| Crystal | Symmetry | Case | Theory | Remark | Cell volume per atom [Å³/atom] | measured |
|---|---|---|---|---|---|---|
| Ta2TiZrSi2 | #99 | - | PBEsol | - | 17 | - |
| orthorhombic PbCsBr3 | - | +2.4% uniaxial strain along [100] | PBEsol | - | 37 | unstrained PbCsBr3 (Pnma): volume 39.83 Å³/atom (diffraction) |
| AuInSn | P42/mmc | - | r2SCAN | - | 24 | - |
| AlAuV | #194 | - | r2SCAN-L | not the ground state | 16 | - |
| ordered Cd0.2Zn0.8Te | #119 | - | PBEsol | - | 29 | - |
| AuGaO2 | R-3m | at 15 GPa | HSE06 | - | 11 | - |
| Hg3Zn2Te5 | Imm2 | - | r2SCAN+D4 | - | 32 | - |
| Hg5S2Se2Te | #160 | - | r2SCAN+D3(BJ) | - | 29 | - |
| Zn2CdSeTe2 | #3 | -1.2% uniaxial strain along [010] | LDA | - | 25 | - |
| ordered Sn0.625Si0.375 | #38 | - | GFN1-xTB (tight binding) | - | 29 | - |
| PtMg3Si3Ge2 | #189 | - | HSE06 | - | 17 | - |
| Zn5S4Te | I-4 | - | r2SCAN | - | 21 | - |